Computed values

With DFT (PBE), we obtain for LaYAl2O6 [P4/mmm] an enthalpy of formation of -3.2 eV/atom. With DFT (PBEsol), we obtain for Ni3Zn3GaSb [Amm2] (at 8 GPa) a longest Ga bond length in the first coordination shell of 2.775 angstrom and a volume strain εV of -5.355 %. With DFT (PBEsol), we obtain for Sr2NbTiO6 [P4/mmm] (-1% biaxial strain in the (001) plane) an out-of-plane strain normal to (001) of 0.536 %. Calculations on an atomically thin sheet of GeSe (germanium selenide) with DFT-LDA yield a calculated E_gap of 0.5 eV. With DFT (PBE), we obtain for Ru3Rh2Al5 [P4/mmm] (+2% biaxial strain in the (100) plane) (remark: doubtful: it includes the strain energy of another functional's geometry) a strain energy per atom of -2.209 meV atom⁻¹. Calculations on β-MnO2 [P42/mnm] (-0.5% biaxial strain in the (001) plane) with HSE06 hybrid DFT yield a largest local magnetic moment (spin contribution) of 2.516 Bohr magnetons. In the lab, unstrained MnO2 (P42/mnm) shows an ordered moment of 2.34 μB (for Mn). With MACE-MPA-0 (machine-learned potential), we obtain for ScTaV2Re2 [Imm2] (remark: without LO-TO splitting) a highest Γ-point phonon frequency of 265 cm⁻¹. Calculations on a sheet of TiSnS4 (-1.5% uniaxial strain along a shortest lattice vector) with DFT (PBE) yield a DOS within ~0.2 eV of EF of 0.134 states/eV per atom, a strain energy per atom of 1.911 meV atom⁻¹ and a uniaxial stress (tension positive) of -0.959 N/m. With DFT (PBEsol), we obtain for ordered NiGe0.25Si0.75 [R3] (-0.5% biaxial strain in the (11-20) plane) a lattice parameter a of 6.345 angstrom, a c of 7.857 angstrom, a mass per unit volume of 7.086 g/cm3, a nearest-neighbor distance averaged over all atoms of 2.357 angstrom, a shortest center-to-vertex distance in the Si coordination polyhedron of 2.333 angstrom and a longest Si bond length in the first coordination shell of 2.814 angstrom. Calculations on HfZrI8 [P2] with PET-MAD-S 1.6+D3(BJ) (machine-learned potential) (remark: without LO-TO splitting) yield a highest Γ-point phonon frequency of 221 cm⁻¹. With DFT (PBEsol), we obtain for Eu2MgO3 [Immm] (-1.6% biaxial strain in the (010) plane) a lattice parameter a of 3.230 angstrom, a unit-cell edge length b of 4.901 angstrom, a c of 10.07 angstrom, a mass per unit volume of 7.838 g/cm3, a nearest-neighbor distance averaged over all atoms of 2.250 angstrom and a shortest center-to-vertex distance in the Eu coordination polyhedron of 2.350 angstrom. Calculations on SrCaSn2O6 [Fm-3m] with HSE06 hybrid DFT yield a calculated E_gap of 3.3 eV. Calculations on tetragonal BiOCl [P4/nmm] (+1% uniaxial strain along [001]) with HSE06@PBE yield a calculated minimum vertical band gap of 4.139 eV. When unstrained BiOCl (P4/nmm) is measured, the smallest direct gap is 3.5 eV (298 K, optical absorption). Calculations on HfCoSi2 [Pmmm] with r2SCAN meta-GGA yield an average volume per atom of 14 Å³ per atom. With r2SCAN meta-GGA, we obtain for Mg3ZnCd2S3Se3 [Cm] (-3% uniaxial strain along [010]) a lattice parameter a of 7.225 angstrom, a unit-cell edge length b of 12.00 angstrom, a c of 7.205 angstrom, a mass per unit volume of 3.954 g/cm3, a nearest-neighbor distance averaged over all atoms of 2.451 angstrom and a shortest center-to-vertex distance in the S coordination polyhedron of 2.353 angstrom. With rVV10, we obtain for GeBiSbTe4 [R3m] (-0.8% biaxial strain in the (0001) plane) (remark: doubtful: the gap is so narrow that the bands may be crossed or inverted) a calculated minimum vertical band gap of 0.145 eV. As measured, unstrained GeBiSbTe4 (trigonal, R-3m) has a band gap of 0.2 eV. Calculations on ordered PtGe0.5Si0.5 [P21/m] (-1.5% biaxial strain in the (010) plane) with SevenNet-0 (machine-learned potential) yield an average volume per atom of 16 Å³ per atom. Calculations on ordered In0.5Al0.5N [P3m1] (at 15 GPa) with HSE06@PBE yield a calculated minimum vertical band gap of 2.318 eV. In the lab, In0.5Al0.5N (alloy, wurtzite, P63mc) shows an optical gap of 2.56 eV (film, sputtered on sapphire, degenerate n-type 10^20-10^21 cm-3, Burstein-Moss shifted). Calculations on Pd2Ni2GeSi3 [Pm] (+3% biaxial strain in the (001) plane, other dimensions held) with WC yield a DOS within ~0.2 eV of EF of 0.310 states/eV per atom, a strain energy per atom of 25.38 meV atom⁻¹ and a mean in-plane normal stress in the tension-positive convention of 9.174 GPa. Calculations on ZnSiO3 (zinc metasilicate) [R32] with r2SCAN meta-GGA (remark: doubtful: it includes the strain energy of another functional's geometry) yield an enthalpy of formation of -2.3 eV/atom. Measurements on ZnSiO3 (phase not stated) find a formation enthalpy of -1260 kJ/mol (298 K). Calculations on PbS (lead sulfide) [Cmcm] with r2SCAN meta-GGA yield a calculated minimum vertical band gap of 1.488 eV. Experiment gives PbS (rocksalt, Fm-3m) a smallest direct gap of 0.41 eV (300 K, direct). Calculations on PtNi2Sn [Fm-3m] with revPBE yield an average volume per atom of 15 Å³ per atom. Calculations on ordered Cd0.5Mg0.5O [P4/nmm] with LDA (VWN) yield a DOS within ~0.2 eV of EF of 0.119 states/eV per atom. Calculations on SnSi4Ge11 [Pm] (+1% biaxial strain in the (010) plane) with DFT (PBEsol) yield a strain energy per atom of 2.217 meV atom⁻¹ and a mean in-plane normal stress in the tension-positive convention of 1.583 GPa.